[MACE-MPA-0 (machine-learned potential)] In5P3Sb2 [Cm], +3.6% biaxial strain in the (001) plane: mean atomic volume = 30.9 A^3/atom
[PET-OMAD-S (machine-learned potential)] Cd₄Zn₂S₅Te [P3m1, No. 156]: mean atomic volume = 24.3 A^3/atom
[MACE-MPA-0+D3(BJ) (machine-learned potential)] MgTiO3 [C2/m], +4.5% biaxial strain in the (001) plane: mean atomic volume = 11.1 A^3/atom; vs expt.: unstrained MgTiO3 (R-3): volume 10.25 Å³/atom (diffraction)
[MACE-MPA-0 (machine-learned potential)] Sr₂NbTiO₆ [P4/mmm, No. 123]: mean atomic volume = 13.0 A^3/atom
[DFT-PBEsol] Nb₅V₂C₃N₄ [Imm2, No. 44], under biaxial strain of +1.2% in the (001) plane: mean atomic volume = 10.3 A^3/atom
[PET-OMAD-S (machine-learned potential)] Ba₂LaSbO₆ [R-3, No. 148]: mean atomic volume = 16.2 A^3/atom
[DFT-PBE] HoCoGa₃ [Pm-3m, No. 221]: mean atomic volume = 16.7 A^3/atom
[DFT-PBEsol] Fe₂InO₄ [R-3m, No. 166], non-spin-polarized: mean atomic volume = 10.7 A^3/atom
[DFT-PBEsol] MgZnO₂ [P3m1, No. 156]: mean atomic volume = 11.9 A^3/atom
[PET-OMat-S (machine-learned potential)] copper iron selenide [R-3m, No. 166], C2/m before relaxation: mean atomic volume = 16.9 A^3/atom; vs expt.: CuFeSe2 (P-42c): volume 21.12 Å³/atom (diffraction)
[DFT-PBE] SiSn [R3m, No. 160], under uniaxial strain of -1.5% in the [11-20] direction: mean atomic volume = 27.7 A^3/atom
[PET-OMAD-S (machine-learned potential)] Li₆SiMoO₈ [Pm, No. 6]: mean atomic volume = 10.5 A^3/atom
[DFT (r2SCAN)] Sn₂ZnO₃ [C2/m, No. 12], under biaxial strain of +3% in the (001) plane: mean atomic volume = 17.2 A^3/atom
[DFT (r2SCAN)] InScAl₂N₄ [P3m1, No. 156], at 3 GPa: mean atomic volume = 12.4 A^3/atom
[DFT-PBEsol] Ta₂NbGe₃ [P-3m1, No. 164]: mean atomic volume = 17.6 A^3/atom
[DFT-PBE] PbFCl [P6₃/mmc, No. 194], under uniaxial strain of -0.5% in the [0001] direction: mean atomic volume = 21.9 A^3/atom; vs expt.: unstrained PbFCl (P4/nmm): volume 20.40 Å³/atom (diffraction)